DFT results

CdBe2HgTe4 (I-4) by DFT-PBEsol → ΔH_f -0.3 eV/atom
LaZn4 (Cmcm) by r2SCAN+SOC (remark: doubtful: it includes the strain energy of another functional's geometry) → ΔH_f -0.4 eV/atom [lab value: formation enthalpy -162 kJ/mol, or -0.336 eV per atom (give or take 0.031, at 298 K, by solution calorimetry in tin)]
GdPd2In (Fm-3m) by PET-OMat-S (machine-learned potential) → ΔH_f -0.8 eV/atom
trigonal GaIn2Se2Te (P3m1, #156) by HSE06+D3(BJ) (remark: doubtful: it includes the strain energy of another functional's geometry) → ΔH_f -0.5 eV/atom
tetragonal AlLaMgPd2 (P4/nmm, #129) by DFT (LDA) (remark: doubtful: it includes the strain energy of another functional's geometry) → ΔH_f -0.7 eV/atom
tetragonal La2MgY (I-4m2, #119) by SevenNet-l3i5 (machine-learned potential) → ΔH_f 0.0 eV/atom
rhombohedral Au3Bi2Na2Rb (R-3m, #166) by DFT-r2SCAN → ΔH_f -0.4 eV/atom
hexagonal Ba2Cu6P3 (P-62m, #189) by r2SCAN+SOC (remark: doubtful: it includes the strain energy of another functional's geometry) → ΔH_f -0.5 eV/atom
triclinic BaCuO4 (P-1, #2) by DFT-PBEsol → ΔH_f -1.2 eV/atom
monoclinic As3TaW (C2/m, #12) by DFT-HSE06 (remark: doubtful: it includes the strain energy of another functional's geometry) → ΔH_f -0.3 eV/atom
cubic Cu4PtTa (F-43m, #216) by r2SCAN-L (remark: doubtful: it includes the strain energy of another functional's geometry) → ΔH_f -0.2 eV/atom
rhombohedral ordered Zn0.75Cd0.25Se2 (R-3, #148) by DFT (LDA) → ΔH_f -0.3 eV/atom